First-principles data

Sc$_{5}$SiTe$_{4}$ [I4/m] by r2SCAN+rVV10 => shear modulus 40 GPa, Young's modulus 99 GPa
Ca3PdGe3 [Cmcm] by DFT (r2SCAN) => net moment 0.00 μB/atom
(110) intermetallic MnGa$_{4}$ surface [Im$\bar{3}$m] by DFT (r2SCAN) (remark: on (110), N next to Ga, H to Mn) => energy of NH3's fragments side by side in r2SCAN -0.61 eV
In$_{3}$AsO$_{7}$ [P2$_{1}$/m] by DFT (r2SCAN) => density 7.04 g/cm³, energy above competing phases 24 meV/atom, cohesive energy 4.41 eV/atom
calcium scandium rhodium germanide CaSc$_{2}$Rh$_{4}$Ge$_{3}$ [P$\bar{4}$m2] by DFT (r2SCAN) => density 7.08 g/cm³, energy above competing phases 285 meV/atom, cohesive energy 5.03 eV/atom, states at Fermi level 0.57 per eV per atom
perovskite CaHfO$_{3}$ by a hybrid's calculation of manganese's light (HSE06 ΔSCF on r2SCAN+U's structure, scaled to measurement) => energy of Mn²⁺'s emission 2.023 eV
YAlO3 [P63cm], (11-20) surface by r2SCAN+rVV10 => surface energy 1.04 J/m2
CeNi2As2 [I4/mmm] by DFT (r2SCAN) => largest atomic moment 0.86 μB, magnetisation 0.00 T, size of the spin polarisation at Fermi level 0.00 %, lead of parallel spins over the best other order -4 meV per magnetic atom
calcium cadmium oxide CaCd$_{7}$O$_{8}$ [P$\bar{6}$m2] by DFT (r2SCAN) => density 6.42 g/cm³, energy above competing phases 58 meV/atom, cohesive energy 3.47 eV/atom
lanthanum silver selenide La$_{2}$AgSe [Cmcm] by DFT (r2SCAN) => energy of formation -1.23 eV/atom
silver zinc gallium sulfide AgZn$_{3}$GaS$_{5}$ [C222$_{1}$], (150)-oriented surface by DFT (r2SCAN) => surface energy 0.46 J/m2
RuTeSe [P2$_{1}$3], neutral Se vacancy by DFT (r2SCAN) => change of the net moment by a vacancy 0.00 μB
tantalum chromium carbide Ta$_{2}$Cr$_{2}$C$_{3}$ [C2/m], (31$\bar{1}$)-oriented surface by BEEF-vdW, on RPBE's structures => adsorption energy of O by BEEF-vdW -1.79 eV
sodium bismuth niobium oxide NaBi$_{5}$Nb$_{4}$O$_{18}$ [Cm] by DFT (r2SCAN) => density 7.54 g/cm³, energy above competing phases -5 meV/atom, cohesive energy 5.40 eV/atom
Sr6Ca7 [R-3m] by DFT (r2SCAN) => bulk modulus 15 GPa
vanadium gallium carbide V$_{4}$GaC$_{3}$ [P6$_{3}$/mmc], Co interstitial defect by DFT (r2SCAN) => binding energy of one added Co atom -2.22 eV, volume that one added Co atom takes up 9.3 Å³, change of the cell's net moment with one Co atom added 0.49 μB